Calculated properties

| Formula | Symmetry | System | experiment | Method | Remark | Calculated Eg [eV] |
|---|---|---|---|---|---|---|
| NbYBa2O6 | Fm-3m | ε_biax = +2% in the (111) plane | unstrained NbYBa2O6 (Fm-3m): band gap = 3.8 eV (powder, diffuse reflectance) | GW (G0W0@PBE) | - | 4.25 |
| rhombohedral perovskite GaLaO3 | - | - | GaLaO3 (orthorhombic perovskite, Pnma): band gap = 4.4 eV | r2SCAN meta-GGA | - | 4.44 |
| AuNaClI | Pmm2 | - | - | HSE06@PBE | - | 1.80 |
| ordered Ba0.5Ca0.5SnO3 | P4/mmm | - | - | DFT (PBE) | - | 0.83 |
| Mg2Ti3O8 | P63mc | - | - | DFT (PBE) | - | 2.80 |
| InSc2Y2N5 | P1 | ordered P1 structure with 63% unlike-atom pairs | - | DFT (PBEsol) | - | 0.70 |
| KLaZr2O6 | P4/mmm | - | - | HSE06@PBE | - | 4.90 |
| SnTiS4 | - | atomically thin sheet, in the unit cell of ZrSnS4 | - | DFT (PBEsol) | - | 0.23 |
| Te-I | - | ε_biax = +0.5% in the (0001) plane | unstrained Te (hexagonal, P3121): band gap = 0.33 eV | GW (G0W0@PBEsol) | - | 0.48 |
| Al6ZnSiN8 | Pm | ε_biax = +0.75% in the (010) plane | - | HSE06@PBE | - | 4.78 |
| IrOsTe4 | P2/m | - | - | rVV10 | - | 0.00 |
| Ag2GeO3 | Pmmn | - | Ag2GeO3 (phase not stated): band gap = 1.8 eV | PBE+D3(BJ) | - | 0.00 |
| BAl2N3 | I-4m2 | - | - | HSE06@PBE | - | 4.31 |
| SnSi3 | P-3m1 | -0.5% biaxial strain in the (10-10) plane | - | DFT-LDA | - | 0.00 |
| Mg3S2Se | P3m1 | - | - | DFT (PBEsol) | - | 2.62 |
| SnCsIBr2 perovskite | P4/mmm | uniaxially strained by -1% along [110] | unstrained SnCsIBr2 (alloy, Pm-3m): band gap = 1.65 eV (optical absorption onset) | B3LYP | - | 1.48 |
| GaAl6P7 | Cm | -3% biaxial strain in the (010) plane | - | PBE0 | - | 2.44 |
| K2PdCl4 | P4/mmm | +1.2% biaxial strain in the (100) plane | unstrained K2PdCl4 (P4/mmm): optical gap = 1.83 eV (single crystal, 8 K, optical absorption) | DFT (PBEsol) | - | 1.54 |
| SnF2 | P41212 | -1% biaxial strain in the (110) plane | - | PBEsol0 | - | 4.86 |
| ordered Si0.5Ge0.5 | C2/m | - | Si0.5Ge0.5 (alloy, amorphous): optical gap = 1.45 eV (film, hydrogenated a-Si,Ge:H, about 50 at.% Ge, glow discharge, Tauc plot) | PBE0@PBE | - | 1.61 |
| TiBiFe2O6 | R3 | -2.25% uniaxial strain along [0001], other dimensions held | - | DFT (PBEsol) | not the ground state | 0.00 |
| MgPtTiO4 | Imma | - | - | rSCAN | - | 0.20 |
| PtZrS4 | P2/m | biaxially strained by +1.5% in the (100) plane, cell otherwise fixed | - | DFT-LDA | - | 0.57 |
| InBAsSb | Pm | - | - | r2SCAN meta-GGA | - | 0.00 |
| ordered Cd0.5Mg0.5Ga2O4 | F-43m | ε_biax = +2% in the (001) plane | - | DFT (PBEsol) | - | 2.10 |
| SnTaSe4 | P-3m1 | ε_biax = +1.5% in the (0001) plane | - | PBE+D3(BJ) | - | 0.00 |
| AlGa2N3 | P3m1 | under uniaxial strain of +3% in the [11-20] direction, other dimensions fixed | AlGa2N3 (alloy, P63mc): band gap = 4.09 eV (film, photoluminescence peak) | B3LYP | - | 3.99 |
| Li2TaNbO6 | R-3 | +2.4% biaxial strain in the (0001) plane | - | DFT (PBEsol) | - | 2.74 |
| In4Ga4S3Se5 | P3m1 | - | - | optB86b-vdW | - | 0.55 |
| ordered PbS0.5Se0.5 | Amm2 | - | PbS0.5Se0.5 (alloy, Fm-3m): band gap = 0.33 eV (300 K) | r²SCAN+rVV10 | - | 1.04 |
| Al2PtCo | P4/mmm | - | - | DFT (PBEsol) | - | 0.00 |
| kalsilite AlKSiO4 | P31c | - | - | PBE0@PBE | - | 7.13 |